Computed values

## Bi2O3 [P-3m1]
revPBE results
calculated band gap: 1.18 eV
observed: Bi2O3 (phase not stated): band gap = 2.8 eV (n-type electrode)

## Zn2SnSiO6 [R3, no. 146], +1.2% biaxial strain in the (0001) plane
PBE0@PBE results
calculated band gap: 4.82 eV

## CdHgS2 [R3m, no. 160], +1.2% biaxial strain in the (0001) plane
HSE06@PBE results
calculated band gap: 0.98 eV

## SnSi6C7 [I-4m2, no. 119]
mBJ results
calculated band gap: 1.90 eV

## BaSrTi2O6 [Amm2, no. 38]
PBE results
calculated band gap: 2.15 eV
observed: Ba0.5Sr0.5TiO3 (alloy, Pm-3m): optical gap = 3.2 eV (film, spin-coated at 8000 rpm on Si(100), annealed 850 C, reflectance Tauc plot)

## Hf2Ti5IrSi8 [Pm, no. 6], +3.6% biaxial strain in the (010) plane
PBEsol results
calculated band gap: 0.00 eV

## cubic SrF2
GW (G₀W₀@PBE) results
calculated band gap: 9.97 eV

## Al6N5P [P-6m2]
HSE06@PBE results
calculated band gap: 2.24 eV

## In2YAlN4 [Cm, no. 8]
GW (G₀W₀@PBE) results
calculated band gap: 1.30 eV

## SrPbSn2O6 [I-42m, no. 121]
RPBE results
calculated band gap: 1.28 eV

## SrMn2ZrO6 [P4/mmm, no. 123], at 12 GPa
PBEsol results
calculated band gap: 0.00 eV

## defect chalcopyrite HgAl2S4
HSE06@PBE results
calculated band gap: 3.13 eV

## Al4PAs3 [Cc, no. 9]
PBE results
calculated band gap: 1.47 eV

## M'-YTaO4
HSE06@PBE results
calculated band gap: 5.97 eV
observed: optical gap = 5.1 eV (at an unstated temperature, from absorption and luminescence, on a powder)

## rutile SnO2
revTPSS results
calculated band gap: 0.86 eV
observed: band gap = 3.54 eV (tetragonal, 300 K)

## Ir3CoAl6 [P3m1, no. 156]
LDA results
calculated band gap: 0.00 eV